Computed values

Crystal & Symmetry & Case & Theory & Remark & Result & experimental value \\
\hline
cadmoselite (CdSe) & - & - & r²SCAN & - & average volume per atom 28.9 Å³ per atom & volume = 28.05 Å³/atom (diffraction) \\
ordered Pt4NiZn0.5Hg0.5 & I4/mmm & - & PBEsol+DMFT & - & largest lasting magnetic moment of any d shell in the paramagnetic regime 0.452 μB; max. d-shell μ_inst 1.092 μB; quasiparticle mass renormalisation 1.411 & - \\
ZrTaV4 & F-43m & - & PET-OMat-S (machine-learned potential) & - & Hill-averaged shear modulus G_H 10.12 GPa; Hill Young's modulus E_H 29.67 GPa; elastic constant C11 154.8 GPa; elastic constant C12 139.6 GPa; elastic constant C44 12.29 GPa; Poisson's ratio (Hill) 0.466 & - \\
AlBN2 & R3m & +1% biaxial strain in the (0001) plane & DD-PBE0 & - & theoretical band gap E_g 4.83 eV & - \\
BaCoO2 & Cmcm & - & HSE06 & - & E_form -1.99 eV atom⁻¹ & - \\
beta-SrCN2 & R-3m & - & PET-OMAD-S (machine-learned potential) & without LO-TO splitting & top zone-centre optical mode 2011 cm-1 & - \\
LiO4Cl & I-42m & - & MS2 & doubtful & harmonic mean of the directional hole effective masses 4.275 mₑ & - \\
BaMgAl2Si & Imm2 & - & PBEsol & without LO-TO splitting & top zone-centre optical mode 349 cm-1 & - \\
Ba5Bi2OS & P4/mmm & - & MACE-MPA-0 (machine-learned potential) & - & E_form -1.52 eV atom⁻¹ & - \\
ordered Sn0.25Ge0.125Si0.625 & Cmm2 & - & LDA & doubtful: the gap is so narrow that the bands may be inverted & CBM effective mass 0.64 mₑ & - \\
Sr2HfZr2O8 & C2/m & - & rVV10 & - & harmonic mean of the directional hole effective masses 2.264 mₑ & - \\
Cu2HgGeTeSSe2 & P1 & - & r²SCAN & - & K_0 61 GPa & - \\
Li2Zn3Al & R-3m & - & PBEsol & without LO-TO splitting & top zone-centre optical mode 382 cm-1 & - \\
La2MnCo3Ge4 & C222 & - & HSEsol & doubtful & average volume per atom 18.4 Å³ per atom & - \\
Mo5CuAl2 & P-4m2 & - & EAM (force field) & - & minimum optical phonon frequency ω_min at the Γ point (imaginary modes negative) 121.5 cm-1 & - \\
ordered Cs0.5K0.25Rb0.25AuSe & Imm2 & +2% uniaxial strain along [100], other dimensions held & HISS & - & theoretical band gap E_g 2.88 eV & - \\
Ti6Ga2C & P4/mmm & +1% uniaxial strain along [001] & r²SCAN & - & minimum optical phonon frequency ω_min at the Γ point (imaginary modes negative) 138.2 cm-1 & - \\
CrAs2 & Pnnm & - & r²SCAN & not the ground state; doubtful: it relaxed to a cell whose proportions differ from the given one's by over 8% & E_form -0.24 eV atom⁻¹ & - \\
NaLi2As & Fm-3m & - & r²SCAN & - & harmonic mean of the directional hole effective masses 0.328 mₑ & - \\
NbWMo4 & P3m1 & - & PET-MAD-S 1.6 (machine-learned potential) & - & E_form -0.02 eV atom⁻¹ & - \\
ZrHfTiO & Immm & - & HSEsol & - & average volume per atom 15.6 Å³ per atom & - \\
LaInGa & P3m1 & - & HSE06 & - & K_0 60 GPa & - \\
VSnO4 & I41md & - & GAM & - & average volume per atom 11.5 Å³ per atom & - \\
Li3N & Pm-3m & - & PBEsol & - & average volume per atom 14.3 Å³ per atom & Li3N (P6/mmm): volume = 11.36 Å³/atom (diffraction) \\
LiTiNO & P-6m2 & - & PET-MAD-S 1.6 (machine-learned potential) & - & minimum optical phonon frequency ω_min at the Γ point (imaginary modes negative) -103.5 cm-1 & - \\
ordered CsK0.5Rb0.5Se & P-4m2 & - & HSE03+SOC & - & CBM effective mass 0.34 mₑ & - \\
Ta2WN3 & P-62c & - & HSE06 & - & K_0 342 GPa & - \\
ZnP2 & I4122 & - & PBEsol & without LO-TO splitting & top zone-centre optical mode 466 cm-1 & - \\
Au5Pt3 & P4/mmm & - & HSE06 & without LO-TO splitting & top zone-centre optical mode 165 cm-1 & - \\
CsRb2Au3Br6 & C2/m & - & r²SCAN & - & average high-frequency dielectric constant 2.304; mean long-wavelength refractive index 1.518 & - \\
R-Nb2O5 & C2/m & - & r²SCAN & - & E_form -2.94 eV atom⁻¹ & Nb2O5 (phase not stated): formation enthalpy = -455.2 kcal/mol (298 K, combustion calorimetry) \\
GeBi2Te4 & R-3m & +0.75% uniaxial strain along [1-100] & r²SCAN+rVV10 & - & average volume per atom 32.6 Å³ per atom & unstrained GeBi2Te4 (R-3m): volume = 29.61 Å³/atom (diffraction) \\